Compound	Symmetry	Case	Method	Remark	Result	expt.
beta-GaS	-	-2.25% biaxial strain in (0001), no Poisson relaxation	LDA	without LO-TO splitting	highest Γ-point phonon frequency 385 cm⁻¹	unstrained GaS (layered hexagonal, P63/mmc): highest zone-centre phonon 359 cm⁻¹ (Raman spectroscopy)
Sr3VRu2O9	P63/mmc	-	PBE+U	-	unit cell dimension a 5.592 Å; cell length c 13.83 Å	-
Co3Pd	P-6m2	-	EAM (force field)	-	arithmetic mean of the Voigt and Reuss shear moduli 56.90 GPa; Young's modulus (Voigt–Reuss–Hill average) 154.2 GPa; single-crystal elastic constant C11 258.7 GPa; single-crystal elastic constant C12 157.5 GPa; single-crystal elastic constant C13 121.3 GPa; single-crystal elastic constant C33 282.0 GPa	-
SnAl2	P-3m1	-	PBEsol	-	atomic volume 20.5 Å^3/atom	-
GaAl2As3	P3m1	-	PET-MAD-S 1.6 (machine-learned potential)	-	bulk elastic modulus 67 GPa	-
Sn4PbSTe4	R3m	-	r2SCAN	doubtful: it includes the strain energy of another functional's geometry	enthalpy of formation -0.34 eV/atom	-
LaYAl2O6	I-42m	-2% isotropic strain within the (001) plane	optB86b-vdW	doubtful	hole eff. mass (directional harmonic avg.) 0.982 m_e	-
rock-salt GeS	-	-	PET-OMat-S (machine-learned potential)	-	atomic volume 20.1 Å^3/atom	GeS (Pnma): volume 20.54 Å³/atom (diffraction)
ZnSiO3 ilmenite	-	-	PET-OMat-S (machine-learned potential)	-	bulk elastic modulus 181 GPa	bulk modulus 216 GPa (powder, static compression to 12 GPa)
LaOs4Sb12	Im-3	-	r2SCAN	-	atomic volume 24.2 Å^3/atom	-
ScB2N3	P3m1	-	r2SCAN	-	calculated Eg (direct) 1.686 eV	-
vacancy-ordered double perovskite Cs2SnCl6	-	-	r2SCAN	-	calculated Eg (direct) 3.203 eV	optical gap 4.66 eV (diffuse reflectance)
cubic perovskite KPbBr3	-	-	LDA	-	enthalpy of formation -1.41 eV/atom	-
RuCo2Si6	P-3m1	-	SevenNet-0 (machine-learned potential)	-	single-crystal elastic constant C11 171.6 GPa; single-crystal elastic constant C12 152.1 GPa; single-crystal elastic constant C13 167.4 GPa; single-crystal elastic constant C33 231.9 GPa; single-crystal elastic constant C44 29.11 GPa	-
3R-MoSSe	R3m	+2% biaxial strain in the (0001) plane, other dimensions held	PBE	doubtful	electron effective mass 0.71 m_e	-
BaCr7O12	Im-3	-	PBE+U	-	net magnetization 1.00 μ_B/atom	-